DFT results

r2SCAN meta-GGA run on Cu3S2Te2V (Cmm2) (remark: without LO-TO splitting) finished: highest optical phonon frequency at Γ = 433 1/cm
r2SCAN meta-GGA run on Ba3NbO8Sr3 (R-3m) (remark: without LO-TO splitting) finished: highest optical phonon frequency at Γ = 607 1/cm
r2SCAN+U+rVV10 run on Cl3RbV (P6_3/mmc) (remark: without LO-TO splitting) finished: highest optical phonon frequency at Γ = 321 1/cm
r2SCAN meta-GGA run on NbO4Sn (Cm) (remark: without LO-TO splitting) finished: highest optical phonon frequency at Γ = 815 1/cm
r2SCAN meta-GGA run on Cs2In2(Te4O10)(TeO3)2 (P-1) (remark: without LO-TO splitting) finished: highest optical phonon frequency at Γ = 795 1/cm
r2SCAN+U run on AlNi2O7Sr2Y (Ima2) (remark: without LO-TO splitting) finished: highest optical phonon frequency at Γ = 833 1/cm
r2SCAN meta-GGA run on LaO3Tm (Pnma) (remark: without LO-TO splitting) finished: highest optical phonon frequency at Γ = 636 1/cm
r2SCAN meta-GGA run on O12TeTl6 (R-3) (remark: without LO-TO splitting) finished: highest optical phonon frequency at Γ = 694 1/cm
r2SCAN+rVV10 run on GaTe (C2/m) (remark: without LO-TO splitting) finished: highest optical phonon frequency at Γ = 285 1/cm [measured: GaTe (monoclinic layered, C2/m): highest zone-centre phonon 283 cm⁻¹ (single crystal, 300 K, micro-Raman)]
r2SCAN meta-GGA run on Ca2MgO3 (P-3m1) (remark: without LO-TO splitting) finished: highest optical phonon frequency at Γ = 571 1/cm
r2SCAN+rVV10 run on PSe (P2_1/c) (remark: without LO-TO splitting) finished: highest optical phonon frequency at Γ = 447 1/cm
r2SCAN meta-GGA run on BaHf2Mg2O7 (I4/mmm) (remark: without LO-TO splitting) finished: highest optical phonon frequency at Γ = 737 1/cm